Computed values

When Tl3Cu8S8 (Imm2) (no spin) is calculated with DFT (r2SCAN), the average volume per atom is 18.9 Å^3/atom.

We ran DFT (r2SCAN) on Zr4C3N (P63/mmc, no. 194) and found that its average volume per atom is 13.0 Å^3/atom.

When AgRe2O8 (P-4m2, no. 115) is calculated with DFT (r2SCAN), the average volume per atom is 20.3 Å^3/atom.

We ran DFT (r2SCAN) on Hf2Zr2In (I4/mmm) and found that its average volume per atom is 22.6 Å^3/atom.

We ran r²SCAN+rVV10 on Cs4Zn2TeS3 (Cm, no. 8) and found that its average volume per atom is 33.9 Å^3/atom.

Experiment gives AgBr (Fm-3m) a volume of 24.07 Å³/atom (diffraction). When bromargyrite (silver bromide) is calculated with DFT (r2SCAN), the average volume per atom is 24.2 Å^3/atom.

We ran r²SCAN+rVV10 on Li2CuAlP2 (P-4m2, no. 115) and found that its average volume per atom is 14.7 Å^3/atom.

When CrSi2O5 (C2/m, no. 12) is calculated with r²SCAN+U, the average volume per atom is 15.0 Å^3/atom.